Computed values

| formula | space group | system | lab value | theory | remark | result |
|---|---|---|---|---|---|---|
| Sc2ZrAs2S2 | Pmmm | - | - | SevenNet-l3i5 (machine-learned potential) | - | lowest optical phonon frequency at Γ (imaginary shown as negative) 49.49 1/cm |
| TiGe | P6_3/mmc | - | - | DFT-PBE | - | average volume per atom 21.7 Å³ per atom |
| SnGe3Si2N8 | Pm | - | - | HSE06@PBE | - | calculated VBM–CBM gap 3.58 eV |
| In2PAs | P-4m2 | - | - | DFT (r2SCAN) | - | average volume per atom 27.1 Å³ per atom |
| palladium (Pd) | - | - | volume = 14.71 Å³/atom (diffraction) | DFT-PBE | - | average volume per atom 15.3 Å³ per atom |
| SrCaHf2O6 | Pmm2 | - | - | PBE0@PBE | - | calculated VBM–CBM gap 6.45 eV |
| KRbAl2Ge2O8 | P3 | (0001)-plane biaxial strain: +2% | - | hybrid DFT (HSE06) | - | calculated minimum direct band gap 5.311 eV |
| SnGeO4 | Imm2 | - | - | DFT-PBE | - | energy difference ΔE with respect to the Cmmm ordered configuration -1.960 meV/atom |
| hafnium zirconate (HfZrO4) | Cmmm | under uniaxial strain of +3% in the [100] direction, other dimensions fixed | Hf0.5Zr0.5O2 (alloy, mixed orthorhombic/tetragonal): static permittivity = 36 (298 K, 10 nm ALD film, oxygen-rich (10 s ozone dose), 1 kHz, zero bias, small-signal capacitance) | DFT-PBEsol | - | ε(0) 38.8 |
| MnCoOS | Cm | ε_[010] = +2%, uniaxial | - | PBE+D2 | - | magnetization M 0.00 μB/atom |
| Ga2InN3 | P-3m1 | -1% uniaxial strain along [11-20] | - | HSE06@PBE | - | calculated VBM–CBM gap 1.29 eV |
| Ge4Se3Te | Pm | -2.4% biaxial strain in the (001) plane | - | rev-vdW-DF2 | - | strain-induced change in total energy 9.020 meV/atom; average in-plane normal stress (+ tensile, − compressive) -2.486 GPa |
| Cd4S2SeTe | Cm | -3% biaxial strain in the (001) plane | - | MS2 | - | effective mass of electrons 0.11 mₑ |
| beta-tritin tetranitride | - | - | Sn3N4 (γ, spinel, Fd-3m): shear modulus = 64 GPa (nanoindentation) | PET-MAD-S 1.6 (machine-learned potential) | - | VRH shear modulus G 33.81 GPa; aggregate Young's modulus Y (VRH) 92.46 GPa; stiffness matrix element C11 150.4 GPa; stiffness matrix element C12 106.0 GPa; stiffness matrix element C13 71.44 GPa; stiffness matrix element C33 257.3 GPa |
| Au2Cu2In3Sn | Pmm2 | (010)-plane biaxial strain: +2% | - | DFT (r2SCAN) | doubtful | DOS within ~0.2 eV of EF 0.293 states/eV per atom; strain-induced change in total energy 0.914 meV/atom |
| Ga2AlAs2Sb | Imm2 | -2.25% uniaxial strain along [100] | - | DFT-PBEsol | - | lowest optical phonon frequency at Γ (imaginary shown as negative) 57.73 1/cm |